Simulation summary

r²SCAN+rVV10 gives CuBa (#194) an E_f of 0.0 eV/atom.
DFT-r2SCAN predicts that K2CdSe2O6 (#166) has an atomic volume of 16 Å³/atom. When K2CdSe2O6 (R-3m) is measured, the volume is 16.14 Å³/atom (298 K, diffraction).
DFT-r2SCAN gives Mg2Ba2LiN3 (#194) an atomic volume of 16 Å³/atom.
DFT-r2SCAN predicts that PdSrAs (#194) has an atomic volume of 24 Å³/atom.
DFT-r2SCAN gives ZnCu2MgGe2 (#129) a calculated electronic band gap of 0.0 eV.
DFT-r2SCAN gives Al4Sr4Si4H3 (#156) a net magnetic moment μ of 0.0 μB per atom.
DFT-r2SCAN gives PdSb2 (Pa-3) a spectrally averaged (700–1350 nm) volume-normalised absorption of a small nanosphere in water of 2.7 μm² per μm³ and a spectrally averaged (400–700 nm) volume-normalised absorption of a small nanosphere in water of 9.4 μm² per μm³.
DFT-r2SCAN gives Sn2CuNi (#194) an E_f of -0.1 eV/atom.
DFT-HSE06 gives BaAl2O7B2 (#155) an atomic volume of 15 Å³/atom.
r²SCAN, from the optical spectrum gives Y2RuGe2 (C2/m) (wavelength: 633, thickness: 10) a Drude plasma energy ħω_p of 2.03 eV.
DFT-r2SCAN predicts that the (001) CdAg4Ti3Li2 surface (#123) has an E_surf of 0.8 J m⁻².
r²SCAN+rVV10 with independent particles and HSE06's gap gives Ag2PdCl4 (silver tetrachloropalladate(II)) (#123) an ion-clamped dielectric constant within the independent-particle approximation (IPA) of 4.34, a variation of the optical absorption onset with polarisation of 1.47 eV, a theoretical maximum solar cell efficiency for a film 500 nm thick of 2.9 % and an abs. coeff. (589 nm) of 0.00 per μm.
DFT-HSE06 predicts that HgLa2O2S2 (#137) has a calculated minimum vertical gap between the valence and conduction bands of 2.66 eV, a density of 6.58 g/cm3 and an energy relative to the most stable decomposition products of 28 meV atom⁻¹.
r²SCAN+D4 predicts that Bi2Sb2Si2Se3 (#164) has an atomic volume of 29 Å³/atom.
vdW-DF3-opt2 gives InPd2Zr2Sb (#122) a density of 8.20 g/cm3 and an energy relative to the most stable decomposition products of -1 meV atom⁻¹.
DFT-r2SCAN gives Ni3Pd3Si2P (P-62m) an atomic volume of 12 Å³/atom.